## Ag₂Ga₂STe₃ (space group C2), external pressure of 1.5 GPa
LDA results
computed E_g (direct): 0.478 eV

## HgGa₂S₂Se₂ (space group C2), external pressure of 2 GPa
HSE06 results
computed E_g (direct): 2.236 eV

## alpha-tin monosulfide (space group Pnma), +1.5% isotropic strain within the (001) plane
r2SCAN results
computed E_g (direct): 1.573 eV
experimental value: unstrained SnS (orthorhombic, Pnma): smallest direct gap = 1.3 eV (bulk)

## Li₂TlGaTe₄ (space group I4̄), +2% uniaxial deformation along [001]
r2SCAN results
computed E_g (direct): 1.340 eV

## Hf₂SnS₄TeSe (space group Cm), [100], [010] shear strain component = +1.12%
HSE06+D3(BJ) results
remark: doubtful
computed E_g (direct): 1.195 eV

## sodium hydrogen selenide (space group R3m)
HSE03 results
computed E_g (direct): 3.292 eV

## Sr₆SeTe₃S₂ (space group C2), same cell size and shape as Ca₆SeTe₃S₂
HSE06 results
computed E_g (direct): 2.555 eV

## barium yttrium tantalate (space group C2/m), same cell size and shape as Ba₂LaTaO₆
PBEsol results
computed E_g (direct): 3.383 eV
experimental value: unstrained Ba2YTaO6 (Fm-3m): band gap = 4.6 eV (powder, diffuse reflectance)

## Zn₅Se₄Te (space group I4̄m2), -1% isotropic strain within the (100) plane
r2SCAN+D4 results
computed E_g (direct): 1.610 eV

## Mg₃SSe₂ (space group P3m1)
HSE06 results
computed E_g (direct): 3.738 eV
hole conductivity effective mass (directional harmonic mean): 0.798 mₑ

## NaLiH₄O₂BrI (space group Pm), external pressure of 2 GPa
HSE06 results
computed E_g (direct): 5.096 eV

## wurtzite magnesium selenide, +2.4% isotropic strain within the (101̄0) plane
WC results
computed E_g (direct): 2.337 eV
experimental value: unstrained MgSe (zinc blende, F-43m): band gap = 4.05 eV (300 K)

## Ca2HfSnO6 (space group C2/m), on the lattice of Sr2HfSnO6
AM05 results
computed E_g (direct): 3.263 eV

## Bi₂GeO₅ (space group Cmc2₁), +1.5% isotropic strain within the (100) plane
PBEsol results
computed E_g (direct): 2.390 eV
experimental value: Bi2GeO5 (orthorhombic, Cmc21): optical gap = 3.35 eV (powder, nanostructure, from absorption edge near 370 nm, nanosheet microflowers, UV-vis diffuse reflectance)

## Mg2AuGaS4 (space group I-42m)
PBEsol results
computed E_g (direct): 1.471 eV

## bismuth oxyselenide (space group I4/mmm), +3% isotropic strain within the (110) plane
HSE06 results
computed E_g (direct): 1.834 eV
energy relative to the unstrained structure: 15.98 meV/atom
half-trace of the in-plane stress tensor (compression negative): 4.548 GPa

## beta-oxalic acid, external pressure of 2 GPa
HSE06+D3(BJ) results
computed E_g (direct): 5.221 eV

## Ca₆ZrSe₈ (space group Fm3̄m)
HISS results
computed E_g (direct): 2.955 eV

## Sc₃GaN₄ (space group I4/mmm), external pressure of 5 GPa
HSE06 results
computed E_g (direct): 1.597 eV

## BaYCuSe3 (space group Cmcm), -3% biaxial strain in the (001) plane
DD-r2SCANH+SOC results
computed E_g (direct): 2.220 eV

## Ga5AlN6 (space group Cmmm)
PBEsol results
computed E_g (direct): 1.389 eV

## disilicon dinitride oxide (space group Cmc2₁), [001], [100] shear strain component = +1.12%
HSE06 results
computed E_g (direct): 6.576 eV

## rubidium hydrosulfide (space group P2₁/m), +1.5% isotropic strain within the (010) plane
PBEsol+SOC results
computed E_g (direct): 2.941 eV

## NaInAs₂O₇ (space group C2)
WC results
computed E_g (direct): 2.158 eV

## Rb2CaThO4 (space group P2/m), +3.6% biaxial strain in the (010) plane, other dimensions held
MS1 results
computed E_g (direct): 3.375 eV

## hafnium(IV) nitride (space group Fd3̄m)
evGW@r2SCAN results
computed E_g (direct): 1.854 eV
experimental value: Hf3N4 (I-43d): band gap = 2.05 eV (soft X-ray absorption and emission spectroscopy)

## chalcopyrite ZnSiSb₂, biaxially strained by +1% in the (100) plane, cell otherwise fixed
DD-RSH-CAM results
computed E_g (direct): 1.074 eV

## Ca₄AsS₂Cl (space group I4/mmm)
vdW-DF results
computed E_g (direct): 1.690 eV

## Mg2LiInSe4 (space group Cm)
r2SCAN results
computed E_g (direct): 1.766 eV

## Al₅P₄Sb (space group Imm2)
r2SCANh results
computed E_g (direct): 1.299 eV

## Ag2CdGeS4 (space group I-4), +0.75% biaxial strain in the (001) plane
PBEsol results
computed E_g (direct): 0.679 eV
experimental value: unstrained Ag2CdGeS4 (Pna21): band gap = 2.32 eV (UV/vis/NIR diffuse reflectance)

## LiIrSe₂ (space group P3̄m1)
DSH results
computed E_g (direct): 1.846 eV